Zr2PtCuAl4 (space group #38) was studied in r²SCAN, where its resistivity ρ at 300 K equals 48.2 uOhm cm.

YSeF (space group P-6m2) was studied in r2SCAN+D3(BJ), where its maximum zone-centre phonon frequency ω_max of the modelled cell equals 372.3 cm^-1.

alpha-Sb2Te3 (uniaxial strain ∥ [1-100]: +0.8%) was studied in MACE-MPA-0+D3(BJ) (machine-learned potential) (remark: without LO-TO splitting), where its ω_max(Γ) equals 173 cm^-1. When unstrained Sb2Te3 (rhombohedral layered tetradymite type, R-3m) is measured, the highest zone-centre phonon is 165.3 cm⁻¹ (single crystal, 300 K, Raman spectroscopy).

Within r²SCAN, Sc6Ga2O (space group Fm-3m) is found to have a formation energy from the elements of -1.05 eV/atom.

Within PBEsol, In3AlBi4 (space group Pm) (on the lattice of In3AlSb4) (remark: without LO-TO splitting) is found to have an ω_max(Γ) of 310 cm^-1.

cubic perovskite CsHgF3 (ε_biax = -1.2% in the (111) plane) was studied in LDA (VWN), where its effective mass of electrons equals 0.31 mₑ.

Within HSE06, AlNbMo4 (space group P-3m1) is found to have a lowest zone-center optical phonon frequency (negative if imaginary) of 157.6 cm^-1.

Si4C3Ge (space group #215) (ε_biax = +3% in the (001) plane) was studied in MS-PBEl (remark: doubtful: the k-mesh, or the interpolation on it, may be too coarse), where its electronic density of states near the Fermi level (within about 0.2 eV) equals 0.123 states/eV per atom.

CsAgBr2 (space group #129) was studied in r2SCAN+D3(BJ)-ATM (remark: without LO-TO splitting), where its ω_max(Γ) equals 161 cm^-1.

Within PBEsol, stannite Cu2HgGeTe4 (space group #121) (remark: without LO-TO splitting) is found to have an ω_max(Γ) of 220 cm^-1.

Within WC, CaPdAgGa (space group #160) (at the lattice parameters of CaPdCuGa) is found to have a calculated energy gap of 0.00 eV.

Within r²SCAN, Ga2NAs (space group #160) (at a pressure of 6 GPa) is found to have an average volume per atom of 15.9 Å^3/atom.

Within r²SCAN, Ti6Nb4CoPd (space group #139) is found to have an average volume per atom of 16.3 Å^3/atom.

Within SOGGA, CuAu-ordered CuInS2 (space group #115) is found to have an elastic stiffness c44 of 34.43 GPa, a Poisson's ratio (Voigt–Reuss–Hill average) of 0.354, a longitudinal sound speed in the polycrystalline material of 4.812 km/s, a shear sound speed (polycrystalline) of 2.286 km/s and a Debye temperature from elastic constants of 279.6 K. Experimentally, CuInS2 (I-42d) has a Debye temperature of 273 K (calorimetric, low-temperature heat capacity).

A15 W (ε_biax = +1.5% in the (001) plane) was studied in r²SCAN, where its electronic density of states near the Fermi level (within about 0.2 eV) equals 0.296 states/eV per atom, its E_strain equals 15.61 meV per atom and its mean biaxial stress (tension positive) equals 9.952 GPa.

Within PET-OMAD-S (machine-learned potential), VTa2B2 (space group #127) is found to have a bulk elastic modulus of 251 GPa.